First-principles data

10H-ZnS [P6₃mc, No. 186], -1.6% biaxial strain in the (0001) plane | r²SCAN | lattice constant a: 3.749 Å | lattice constant c: 31.45 Å | density: 4.227 g/cm³ | mean distance to the nearest neighbour: 2.314 Å | shortest distance from S to its first shell of neighbours: 2.313 Å | longest distance from S to its first shell of neighbours: 2.330 Å; vs measured: unstrained ZnS (10-layer polytype, P63mc): a = 3.824, c = 31.2 Å (diffraction); unstrained ZnS (wurtzite, P63mc): density = 4.1 g/cm³ (synthetic)
Rb2AgAuTe2 [P-6m2] | r²SCAN | lattice constant a: 4.771 Å | lattice constant c: 10.41 Å | density: 5.915 g/cm³ | mean distance to the nearest neighbour: 3.099 Å
Na2MoBr6 [R-3] | r²SCAN+rVV10 | lattice constant a: 7.032 Å | lattice constant c: 17.87 Å | density: 4.044 g/cm³ | mean distance to the nearest neighbour: 2.632 Å | shortest distance from Br to its first shell of neighbours: 2.555 Å | longest distance from Br to its first shell of neighbours: 2.948 Å
monoclinic BaLuPd₂P₂ [C2/m, No. 12] | r²SCAN | lattice constant a: 7.221 Å | lattice constant b: 4.169 Å | lattice constant c: 8.365 Å | density: 7.742 g/cm³ | mean distance to the nearest neighbour: 2.670 Å | mean distance from Lu to its 12 nearest neighbours: 2.994 Å
tetragonal GeS₂ [I4̄2d, No. 122], +1.5% biaxial strain in the (001) plane | HSE06 | lattice constant a: 5.818 Å | lattice constant c: 8.877 Å | density: 3.023 g/cm³ | mean distance to the nearest neighbour: 2.227 Å | shortest distance from Ge to its first shell of neighbours: 2.227 Å | longest distance from Ge to its first shell of neighbours: 2.227 Å; vs measured: unstrained GeS2 (II, I-42d): a = 5.48, c = 9.14 Å; unstrained GeS2 (orthorhombic, Fdd2): density = 2.94 g/cm³ (single crystal)
ZrTi3S8 [R-3m], at 1.5 GPa | r²SCAN | lattice constant a: 6.903 Å | lattice constant c: 17.60 Å | density: 3.369 g/cm³ | mean distance to the nearest neighbour: 2.436 Å | shortest distance from Zr to its first shell of neighbours: 2.538 Å | longest distance from Zr to its first shell of neighbours: 2.538 Å
orthorhombic VHf₂NbC₄ [Pmmm, No. 47] | r²SCAN | lattice constant a: 3.187 Å | lattice constant b: 4.471 Å | lattice constant c: 6.360 Å | density: 10.06 g/cm³ | mean distance to the nearest neighbour: 2.228 Å
tetragonal Rh₂CuAl [P4/mmm, No. 123] | r²SCAN | lattice constant a: 4.176 Å | lattice constant c: 2.964 Å | density: 9.520 g/cm³ | mean distance to the nearest neighbour: 2.560 Å